Computed values

| formula | space group | system | experimental value | theory | remark | result |
|---|---|---|---|---|---|---|
| Na2PbI4 | I4/mmm, tetragonal | - | - | an optimally tuned hybrid with spin-orbit coupling | - | computed energy gap 2.16 eV |
| KBS2O8 | I-4 | - | - | r2SCAN | - | net magnetic moment μ 0.00 Bohr magnetons per atom |
| La2ZnZrO6 | P21/c, monoclinic | - | - | r2SCAN | - | formation enthalpy -3.31 eV atom⁻¹ |
| Ta5V7B8 | Amm2 | - | - | r2SCAN | - | theoretical density 10.20 g/cm3; energy above the convex hull of competing phases 30 meV per atom; cohesive energy per atom 6.88 eV atom⁻¹; D(EF) 0.30 per eV per atom |
| Rh2IrO6 | P21/c, monoclinic | - | - | r2SCAN | the magnetic order is undecided | net magnetic moment μ 0.08 Bohr magnetons per atom |
| Pb2LuSbO6 | R3, rhombohedral | - | - | HSE06 | - | computed energy gap 4.10 eV |
| Mn2SbAs | P-3m1 | - | - | r2SCAN | - | net magnetic moment μ 1.86 Bohr magnetons per atom |
| Co2P3O10 | P21, monoclinic | - | - | r2SCAN+U | - | computed energy gap 0.68 eV |
| LiBO2 | P21, monoclinic | - | LiBO2 (P21/c): optical gap 7.56 eV (vacuum-UV transmission cutoff) | HSE06 | - | computed smallest direct band-gap energy Eg,dir 7.23 eV |
| LaZnSn | P-6m2, hexagonal | pair: Sn Zn | - | a learned potential | - | ML-potential energy change for the most favourable interchange of two atoms (ML-relaxed cells, not DFT-relaxed) 0.69 eV; MLIP energy of the most stable alternative ordering relative to the crystal (smallest cells, or any cell if clearly below the crystal, relaxed with the MLIP but not DFT) -35 meV per atom |
| defect stannite ZnIn2Se4 | - | - | - | r2SCAN+rVV10 | - | net magnetic moment μ 0.00 Bohr magnetons per atom |
| K4MnAsCl3 | P4/nmm, tetragonal | - | - | PBE | - | V/N 30.0 Å3/atom |
| WRe | Pm-3m, cubic | - | - | PBE | - | net magnetic moment μ 0.00 Bohr magnetons per atom |
| Th2CS2 | P-3m1, trigonal | - | - | r2SCAN+rVV10 | - | net magnetic moment μ 0.00 Bohr magnetons per atom |
| U5As2S3 | R-3m, rhombohedral | - | - | r2SCAN | the magnetic order is undecided | largest site-resolved magnetic moment 2.49 Bohr magnetons; saturation magnetic polarisation Js 0.38 T; absolute value of the spin polarization at EF 9 %; min(E_non-FM) − EFM -4 meV per magnetic atom |
| CaCu2P2 | I4/mmm, tetragonal | - | - | r2SCAN+rVV10 | - | V/N 15.4 Å3/atom |
| Pt9Pb | I4/mmm, tetragonal | - | - | r2SCAN | - | bulk modulus 229 GPa |
| RaOs2O6 | P41212, tetragonal | - | - | r2SCAN | - | net magnetic moment μ 0.00 Bohr magnetons per atom |
| CsCu3TiS4 | C222, orthorhombic | - | - | r2SCAN+rVV10 | - | net magnetic moment μ 0.00 Bohr magnetons per atom |
| NaNbB4 | Cmmm, orthorhombic | - | - | PBE | - | net magnetic moment μ 0.00 Bohr magnetons per atom |
| Al(SO4)F | Pna21, orthorhombic | - | - | HSE06, of the electrons alone, at long wavelengths | - | refraction index 1.506; optical anisotropy Δn 0.013 |
| Na4Cu5O10 | C2/m, monoclinic | - | - | r2SCAN | - | largest site-resolved magnetic moment 0.09 Bohr magnetons; saturation magnetic polarisation Js 0.05 T; absolute value of the spin polarization at EF 96 %; min(E_non-FM) − EFM 8 meV per magnetic atom |
| SmCoO3 | Pnma | - | - | PBE | - | shear modulus 85 GPa; Young modulus 221 GPa |
| K2AuAs | Cmcm | - | - | HSE06 | - | net magnetic moment μ 0.00 Bohr magnetons per atom |
| Ni4Mn5F18 | P321 | - | - | r2SCAN+U | - | V/N 12.0 Å3/atom |
| Eu2CoAl6 | Fm-3m, cubic | - | - | PBE | - | theoretical density 5.09 g/cm3; cohesive energy per atom 3.67 eV atom⁻¹; D(EF) 0.63 per eV per atom |
| Be3SiB2 | I-42d, tetragonal | - | - | r2SCAN | - | shear modulus 195.3 GPa; Young modulus 419 GPa |
| LiFeCl4 | P-42c | - | - | r2SCAN+rVV10 | - | V/N 24.9 Å3/atom |
| CdMnO3 | Pnma, orthorhombic | - | - | r2SCAN+U | the magnetic order is undecided | net magnetic moment μ 0.60 Bohr magnetons per atom |
| MnMoO4 | I41/a, tetragonal | - | MnMoO4 (C2/m): volume 14.23 Å³/atom (diffraction) | r2SCAN | - | V/N 11.3 Å3/atom |
| ZrReTc | Imma, orthorhombic | - | - | r2SCAN | - | formation enthalpy -0.35 eV atom⁻¹ |
| AlSbO4 | P2/c | - | - | r2SCAN | - | net magnetic moment μ 0.00 Bohr magnetons per atom |